1. platinum disulfide, atomically thin sheet: PBEsol computed VBM–CBM gap 1.75 eV
2. ordered Sr0.5Ba0.5ZrO3 (P4/mmm), +0.75% uniaxial strain along [100]: PBE0@PBE computed VBM–CBM gap 5.78 eV
3. Ga3Al3As5Sb (P3m1): WC computed VBM–CBM gap 0.00 eV
4. Mg2PtPb (P63/mmc), at 2 GPa: PBEsol computed VBM–CBM gap 0.00 eV
5. RbBe2BO3F2 (R32): GLLB-SC computed VBM–CBM gap 10.95 eV; vs experiment: optical gap = 8.18 eV (UV absorption edge)
6. GaSe, sheet, +1.6% biaxial strain in its plane: PBE+D4 computed VBM–CBM gap 1.76 eV
7. ordered Hf0.25Zr0.25Ti0.5S2 (P3m1), +4.5% biaxial strain in the (0001) plane, other dimensions held: HSEsol computed VBM–CBM gap 0.89 eV
8. BiAlO3 (R3m), -2.4% biaxial strain in the (0001) plane: HSE06@PBE computed VBM–CBM gap 3.99 eV
9. BN (Fmm2), +4.5% biaxial strain in the (010) plane: GFN1-xTB (tight binding) computed VBM–CBM gap 3.44 eV; vs experiment: unstrained BN (hexagonal, P63/mmc): band gap = 6.4 eV (approximate)
10. titanium orthosilicate (P2), +3% uniaxial strain along [001], other dimensions held: PBEsol computed VBM–CBM gap 3.96 eV
11. Bi2SeTe2, atomically thin sheet: HSE06 computed VBM–CBM gap 1.34 eV
12. NaLiSe (P4/nmm): PBEsol0 computed VBM–CBM gap 4.10 eV
13. marcasite-type FeP2 (Pnnm): PBEsol computed VBM–CBM gap 0.39 eV; vs experiment: band gap = 0.37 eV
14. NbAlC2 (P3m1): PBE computed VBM–CBM gap 0.00 eV
15. ordered Hf0.5Zr0.5S2, atomically thin sheet: PBEsol computed VBM–CBM gap 1.01 eV
16. Pb2SnSe4 (Ama2), on the lattice of Pb2SnS4: AM05 computed VBM–CBM gap 0.78 eV